Crystal & Symmetry & System & Functional & Remark & Result & measured \\
\hline
D022-Ni3Ti & - & - & DFT-PBEsol & - & volume 11.3 Å³ per atom & Ni3Ti (P63/mmc): volume = 11.67 Å³/atom (diffraction) \\
monoclinic arsenic monosulfide & No. 15 & at 1.5 GPa & optB88-vdW & - & calculated smallest direct gap 1.278 eV & - \\
monoclinic Fe2Pt2V & No. 12 & -1% uniaxial strain along [010] & PBEsol+DMFT & - & calculated band gap 0.00 eV & - \\
orthorhombic Ir2La2LiMgSi4 & No. 21 & - & HSEsol & - & calculated band gap 0.00 eV & - \\
monoclinic C2H4N2S2 & No. 14 & at 3 GPa & GW (G₀W₀@r2SCAN) & - & calculated smallest direct gap 3.912 eV & - \\
orthorhombic silver thioarsenate & No. 31 & - & DFT-r2SCAN & - & calculated band gap 0.87 eV & - \\
trigonal HfS8W2 & No. 164 & - & PET-OMAD-S+D3(BJ) (machine-learned potential) & - & lowest optical phonon at the zone centre (negative if imaginary) 44.28 cm⁻¹ & - \\
Ca2NCl & R-3m & +1.5% shear strain between [1-100] and [11-20] & TPSS & doubtful & mean electron effective mass 0.59 electron masses & - \\
orthorhombic GeO4W & No. 52 & +2% biaxial strain in the (001) plane & TASK & - & mean electron effective mass 1.51 electron masses & - \\
TaSSe & R3m & - & rev-vdW-DF2 & - & formation energy -1.00 eV per atom & - \\
orthorhombic Mg6Pt5Rh & No. 65 & -4.5% uniaxial strain along [010] & DFT-r2SCAN & - & volume 15.2 Å³ per atom & - \\
monoclinic ordered Sr0.75Ca0.25Ag2 & No. 5 & - & PET-OMat-S (machine-learned potential) & - & volume 25.7 Å³ per atom & - \\
monoclinic NbSe3TeZr & No. 6 & +3% biaxial strain in the (001) plane & r2SCAN+rVV10 & - & longest distance from Te to its first shell of neighbours 2.916 Å; strain normal to the (001) plane -1.585 % & - \\
tetragonal PdSc2Zr & No. 123 & +0.5% biaxial strain in the (001) plane & PET-OMAD-S (machine-learned potential) & - & energy relative to the unstrained cell 0.298 meV/atom; mean in-plane stress, positive in tension 0.394 GPa & - \\
monoclinic ordered Al0.5In0.5P0.5Sb0.5 & No. 6 & on the lattice of AlGaPSb & MS-B86bl & - & calculated smallest direct gap 0.433 eV & - \\
triclinic C9H5N & No. 2 & at 0.5 GPa & r2SCAN+D3(BJ) & - & lowest optical phonon at the zone centre (negative if imaginary) 30.44 cm⁻¹ & - \\
hexagonal As2CoW & No. 194 & - & HSE12s & - & density of states within about 0.2 eV of the Fermi level 0.405 states/eV per atom; shear modulus (Hill average) 109.7 GPa; Young's modulus (Hill average) 275.3 GPa; elastic constant C11 302.5 GPa; elastic constant C12 118.2 GPa; elastic constant C13 142.4 GPa & - \\
cubic AuBa2ScSe6 & No. 225 & - & MS-PBEl & - & calculated band gap 0.00 eV & - \\
tetragonal CoPd4Zn & No. 123 & - & DFT-PBEsol & - & net magnetic moment 0.45 μB per atom & - \\
hexagonal Mg5Y & No. 191 & - & MEAM (force field) & - & volume 25.5 Å³ per atom & - \\
monoclinic Ba5C6Y & No. 12 & at 1 GPa & TM & - & density of states within about 0.4 eV of the Fermi level 1.143 states/eV per atom & - \\
monoclinic ordered Hf0.25Ti0.75Se2 & No. 12 & - & DFT (LDA) & doubtful: it includes the strain energy of another functional's geometry & formation energy -1.05 eV per atom & - \\
tetragonal Bi4Pt4Ti3 & No. 121 & -2% biaxial strain in the (100) plane & DFT-r2SCAN & - & energy relative to the unstrained cell 7.861 meV/atom; mean in-plane stress, positive in tension -2.704 GPa & - \\
monoclinic hafnium sesquioxide & No. 12 & +1.5% uniaxial strain along [010], other dimensions held & DFT-HSE06 & - & density of states within about 0.2 eV of the Fermi level 0.282 states/eV per atom & - \\
KRuO3 & P21/c & +1% biaxial strain in the (001) plane & DFT-r2SCAN & doubtful: two programs disagree under PBEsol & largest spin moment on one atom 0.492 μB; energy relative to the unstrained cell 0.645 meV/atom & - \\
tetragonal AgLa5S8 & No. 82 & +1.6% biaxial strain in the (100) plane & MACE-MPA-0 (machine-learned potential) & - & energy relative to the unstrained cell 3.571 meV/atom; mean in-plane stress, positive in tension 1.342 GPa & - \\
BaGa2In2O7 & R32 & - & LAK & doubtful: it includes the strain energy of another functional's geometry & formation energy -1.98 eV per atom & - \\
monoclinic Hf2P4Pd4Ti & No. 6 & - & DFT-r2SCAN & - & formation energy -0.98 eV per atom & - \\
cubic indium monotelluride & No. 225 & - & rMGGAC & - & density of states within about 0.2 eV of the Fermi level 0.494 states/eV per atom; mean Fermi velocity 8.654 10⁵ m/s & - \\
trigonal Ca2Cl6Pb & No. 162 & - & HSE06+D3 & - & bulk modulus 15 GPa & - \\
kesterite CZGS & No. 82 & - & AM05 & - & mean electron effective mass 0.14 electron masses & - \\
tetragonal ClMoRuS4 & No. 129 & - & r2SCAN+rVV10 & - & volume 23.0 Å³ per atom & - \\